{"formula": "monoclinic SrNi2BiSb", "sg": "P21/m, #11", "xc": "r²SCAN", "absorption of a small sphere in water (400 to 700 nm) [μm²/μm³]": 20, "absorption of a small sphere in water (700 to 1350 nm) [μm²/μm³]": 8.6}
{"formula": "NpSCl", "sg": "Pmmn", "xc": "r2SCAN+rVV10", "distance to the next valence band of its spin [eV]": 0.14}
{"formula": "rhombohedral BaZn2In", "sg": "R3m, #160", "xc": "r²SCAN", "nearest neighbours (Zn–Zn) [Å]": 2.58, "nearest neighbours (Zn–In) [Å]": 2.88, "nearest neighbours (Ba–In) [Å]": 3.58}
{"formula": "tetragonal Fe4Ir15Pd", "sg": "P4/mmm, #123", "case": "iridium-193 Mössbauer spectra", "xc": "r²SCAN", "mean isomer shift against Ir metal [mm/s]": 0.31}
{"formula": "orthorhombic Mg8Cu2Zn", "sg": "Immm, #71", "xc": "r²SCAN", "states at the Fermi level [per eV per atom]": 0.26}
{"formula": "hexagonal Fe2Ge", "sg": "P-62m, #189", "xc": "r²SCAN", "plasma frequency [eV]": 3.31, "rms Fermi velocity [×10⁵ m/s]": 3.57, "resistivity times mean free path [×10⁻¹⁶ Ω m²]": 23.4, "lowest plasma frequency [eV]": 3.08, "highest plasma frequency [eV]": 3.73, "resistivity times mean free path along best axis [×10⁻¹⁶ Ω m²]": 17.5}
{"formula": "tetragonal vanadium diantimonide", "sg": "I4/mcm, #140", "xc": "r²SCAN", "interband ε2 (0.5 eV)": 43, "interband ε2 (0.75 eV)": 42, "interband ε2 (1 eV)": 40, "interband ε2 (1.25 eV)": 27, "interband ε2 (1.5 eV)": 20, "interband ε2 (2 eV)": 27}
{"formula": "Pd17Se15", "sg": "Pm-3m", "xc": "r²SCAN", "volume [Å³/atom]": 19.1, "measured": "volume = 18.64 Å³/atom (diffraction)"}
{"formula": "monoclinic SrP3", "sg": "C2/m, #12", "xc": "r²SCAN", "absorption of a small sphere in water (400 to 700 nm) [μm²/μm³]": 6.0, "absorption of a small sphere in water (700 to 1350 nm) [μm²/μm³]": 0.94}
{"formula": "Ca3La4Co2", "sg": "C2/m", "xc": "r²SCAN", "mean Bader basin volume (Ca) [Å³]": 34.4, "mean Bader basin volume (La) [Å³]": 40.2, "mean Bader basin volume (Co) [Å³]": 29.1}
{"formula": "orthorhombic LaYGa3", "sg": "Cmcm, #63", "xc": "r²SCAN", "nearest neighbours (Ga–Ga) [Å]": 2.45, "nearest neighbours (Y–Ga) [Å]": 3.05, "nearest neighbours (La–Ga) [Å]": 3.28}
{"formula": "monoclinic CoTh2Br2", "sg": "C2/m, #12", "xc": "r2SCAN+rVV10", "colour CIELAB (L*)": 64, "colour CIELAB (a*)": -1, "colour CIELAB (b*)": 0.00, "colour CIELAB (C*)": 1}
{"formula": "cubic CuCoCr4S8", "sg": "F-43m, #216", "xc": "r²SCAN", "magnetisation [T]": 0.40, "spin polarisation at Fermi level [%]": 76}
{"formula": "Ba5Pd2Sb", "sg": "I4/mcm", "xc": "r²SCAN", "mean Bader charge (Ba) [e]": 1.02, "mean Bader charge (Pd) [e]": -1.54, "mean Bader charge (Sb) [e]": -1.96}
{"formula": "SmGdO2S", "sg": "P3m1", "xc": "r²SCAN", "distance to the next valence band of its spin [eV]": 0.00}
{"formula": "Cs3Sn2GeBr9", "sg": "P-3m1", "xc": "r2SCAN+rVV10", "electron mass (in the ab plane) [m_e]": 0.26, "electron mass (along c) [m_e]": 0.25}
{"formula": "RuZn15", "sg": "P-6m2", "xc": "r²SCAN", "electrons per atom (filled shells, Ru 4d)": 8.1, "band centre from the Fermi level (filled shells, Ru 4d) [eV]": -1.98, "electrons per atom (filled shells, Zn 3d)": 10, "band centre from the Fermi level (filled shells, Zn 3d) [eV]": -7.92}
{"formula": "CoIr3", "sg": "Pm-3m", "xc": "r²SCAN", "colour CIELAB (L*)": 90, "colour CIELAB (a*)": 0.00, "colour CIELAB (b*)": 1, "colour CIELAB (C*)": 1}
{"formula": "trigonal Rb3Cm(PO4)2", "sg": "P-3m1, #164", "xc": "HSE06", "calculated band gap [eV]": 6.00}
{"formula": "PbTe", "sg": "I4/mmm", "xc": "r2SCAN+rVV10", "formation energy [eV/atom]": -0.38, "measured": "PbTe (Fm-3m): formation enthalpy = -70.6 kJ/mol (at 298 K)"}
{"formula": "Pu2VCl8", "sg": "C2/m", "xc": "r2SCAN+U+rVV10 shifted to the HSE06 gap", "refractive index at 589 nm (at 33° from c)": 1.90, "refractive index at 589 nm (at 38° from a)": 2.05, "refractive index at 589 nm (along b)": 2.13}
{"formula": "monoclinic Li2CoO3", "sg": "C2/m, #12", "xc": "r2SCAN+U", "energy above hull [meV/atom]": 0.0, "density [g/cm³]": 4.20}
{"formula": "tetragonal Ba2Pt4Ge3Bi", "sg": "P-4m2, #115", "xc": "r²SCAN", "permittivity at 633 nm (ε1)": -3.1, "permittivity at 633 nm (ε2)": 21}
{"formula": "orthorhombic Ba3CmSe7", "sg": "Imm2, #44", "xc": "r2SCAN+rVV10", "formation energy [eV/atom]": -1.74}
{"formula": "Y6Pt13Ga4", "sg": "Im-3m", "xc": "r²SCAN", "nearest neighbours (Pt–Ga) [Å]": 2.56, "nearest neighbours (Y–Pt) [Å]": 2.86}
{"formula": "tetragonal Ta2Pd9Te", "sg": "P4/mmm, #123", "xc": "r²SCAN", "permittivity at 633 nm (ε1)": 6.5, "permittivity at 633 nm (ε2)": 31}
{"formula": "cubic CaCo4As12", "sg": "Im-3, #204", "xc": "r²SCAN", "electrons per atom (filled shells, Co 3d)": 7.9, "band centre from the Fermi level (filled shells, Co 3d) [eV]": -2.62, "electrons per atom (filled shells, As 4s)": 1.7, "band centre from the Fermi level (filled shells, As 4s) [eV]": -11.74, "electrons per atom (filled shells, As 4p)": 3.4, "band centre from the Fermi level (filled shells, As 4p) [eV]": -4.37}
{"formula": "TiRh2Pd", "sg": "P4/mmm", "xc": "r²SCAN", "shear modulus [GPa]": 123, "Young's modulus [GPa]": 315, "Poisson ratio": 0.28, "density [g/cm³]": 10.5, "hydrostatic bulk modulus [GPa]": 235, "universal anisotropy index": 0.46}
{"formula": "Cu12Sb3AsS16", "sg": "Amm2", "xc": "r²SCAN", "elastic constant (C11) [GPa]": 127, "elastic constant (C12) [GPa]": 41.5, "elastic constant (C13) [GPa]": 65.4, "elastic constant (C22) [GPa]": 126, "elastic constant (C23) [GPa]": 64.8, "elastic constant (C33) [GPa]": 103}
{"formula": "monoclinic AgScP2O7", "sg": "P21/c, #14", "xc": "r²SCAN", "electron effective mass [m_e]": 0.65}
{"formula": "monoclinic Sr3Pt2Sn3", "sg": "C2/m, #12", "xc": "r²SCAN", "permittivity at 633 nm (ε1)": -3.0, "permittivity at 633 nm (ε2)": 12}
{"formula": "tetragonal BaCuIn3", "sg": "I4mm, #107", "xc": "r²SCAN", "field gradient Vzz (Ba) [×10²¹ V/m²]": 4.74, "field gradient's asymmetry (Ba)": 0.00, "quadrupole coupling size (Ba) [MHz]": 27.0, "highest NQR line (Ba) [MHz]": 13.5, "field gradient Vzz (Cu) [×10²¹ V/m²]": -0.65, "field gradient's asymmetry (Cu)": 0.00}